SiGe (P21/m), +2% isotropic strain within the (001) plane; r2SCAN; hole effective mass (harmonic mean over directions) 0.149 m_e; ΔE vs. the undeformed cell 10.26 meV/atom; mean biaxial stress (tension positive) 3.738 GPa
Sr2TiRuO6 (P4/mmm); PBEsol (remark: doubtful: it includes the strain energy of another functional's geometry); E_f -2.60 eV atom⁻¹
CsKSnCl6 (P4/nmm); MACE-MPA-0 (machine-learned potential); volume 32.1 Å^3/atom
AlAs; MACE-MPA-0+D3(BJ) (machine-learned potential); compression modulus 91 GPa [measured: bulk modulus 74 GPa (X-ray diffraction in a diamond anvil cell)]
InS, nanosheet, uniaxial ΔL/L_0 = -1.5% along the in-plane direction orthogonal to a shortest lattice vector; LDA; valence band maximum below the vacuum level 6.63 eV
InGaTe2 (I222); HSEsol (remark: doubtful: the step to a band edge, which was taken from another method's bands, may not hold here); theoretical band gap 0.50 eV
InGaS2 (P-3m1), constrained to the InGaSe2 lattice; r²SCAN+rVV10 (remark: without LO-TO splitting); ω_max(Γ) 300 cm⁻¹
ZrS2, sheet, on the lattice of ZrSe2; PBE; theoretical minimum direct band gap 1.720 eV
SnSiO4 (Cmmm), +3% isotropic strain within the (001) plane; rigid-ion Morse (force field); lowest optical-branch frequency at the BZ center (negative for an imaginary mode) -194.6 cm⁻¹
WC-type TaC; revPBE; density of states within about 0.2 eV of the Fermi energy 0.846 states/eV per atom; avg. Fermi velocity v_F 3.603 10⁵ m/s; shear modulus (VRH average) 135.2 GPa; VRH-averaged elastic modulus E 351.0 GPa; E − E_rocksalt 418.7 meV/atom [measured: TaC (Fm-3m): shear modulus 216 GPa (room-temperature experiment of Brown et al. 1966), Young's modulus 538 GPa (polycrystal, 298 K, C/Ta 0.994, adjusted to zero porosity)]
SiO2 (I-4m2); non-SCC DFTB (tight binding); volume 19.9 Å^3/atom [measured: SiO2 (P3221): volume 12.58 Å³/atom (298 K, diffraction)]
PdPtSbCd (P3m1); PET-MAD-S 1.6 (machine-learned potential); volume 20.3 Å^3/atom